[HSE] In₂Pt (Fm-3m, no. 225), +4.5% shear, axes [110] and [001]: electronic density of states near the Fermi level (within about 0.2 eV) = 0.332 states/eV per atom, average Fermi velocity = 12.99 10⁵ m/s, elastic strain energy = 6.205 meV per atom, τ_shear = 1.730 GPa
[PET-MAD-S 1.6+D3(BJ) (machine-learned potential)] palladium(IV) oxide (P-3m1, no. 164) (remark: without LO-TO splitting): ω_max(Γ) = 558 cm-1
[r²SCAN] Au2HgCl2Br2 (C2) (remark: without LO-TO splitting): ω_max(Γ) = 304 cm-1
[mBEEF] AsIn₆NP₄ (R3, no. 146) (remark: doubtful: it includes the strain energy of another functional's geometry): heat of formation = -0.20 eV atom⁻¹
[AM05] VIr2Zn (P4/mmm): mean atomic volume = 13.5 Å³/atom
[GGA-PBEsol] ordered SrNi₂Si₁.₅Ge₀.₅ (Amm2, no. 38): computed band-gap energy = 0.00 eV
[HSE] Pd5GeP (P4/mmm): computed band-gap energy = 0.00 eV
[SevenNet-l3i5+D3(BJ) (machine-learned potential)] BiCsLi₄RbSb (Pmm2, no. 25) (remark: doubtful: it relaxed to a cell whose proportions differ from the given one's by over 8%): Voigt–Reuss–Hill shear modulus = 8.77 GPa, Young's modulus (Voigt–Reuss–Hill average) = 22.62 GPa, highest Gamma-point phonon wavenumber of the calculated cell = 341.6 cm-1, Poisson's ratio from the Hill-averaged bulk and shear moduli = 0.290, vL (polycrystal) = 2.724 km/s, isotropic aggregate VS = 1.481 km/s
[GW (G0W0 from PBEsol)] Sr2PbO4 (Pbam): computed direct gap Eg,dir = 2.589 eV; vs expt.: optical gap = 1.75 eV (roughly, at room temperature, by diffuse reflectance, on a powder)
[GGA-PBEsol] Ba₃O₉Sn₂Ti (P-3m1, no. 164): Voigt–Reuss–Hill shear modulus = 101.1 GPa, Young's modulus (Voigt–Reuss–Hill average) = 250.8 GPa, C11 = 296.8 GPa, C12 = 94.13 GPa, C13 = 92.09 GPa, C33 = 298.0 GPa
[optB88-vdW] LiNa₂Sb (F-43m, no. 216): heat of formation = -0.53 eV atom⁻¹
[DFT-LDA] BiInO₄ (Cmmm, no. 65) (remark: without LO-TO splitting): ω_max(Γ) = 658 cm-1
[GGA-PBEsol] ordered Sr₀.₅Ca₁.₅N₂H (P1, no. 1): heat of formation = -0.69 eV atom⁻¹
[PET-OMAD-S (machine-learned potential)] chalcopyrite GeSb₂Zn, ε_biax = +3% in the (001) plane (remark: without LO-TO splitting): ω_max(Γ) = 214 cm-1
[r2SCAN+D3(BJ)-ATM] HfNZr₂ (P6₃/mmc, no. 194): electronic density of states near the Fermi level (within about 0.2 eV) = 0.834 states/eV per atom
[HSE] AuBi₃Co (P2₁/m, no. 11), ε_biax = +2% in the (001) plane (remark: without LO-TO splitting): ω_max(Γ) = 220 cm-1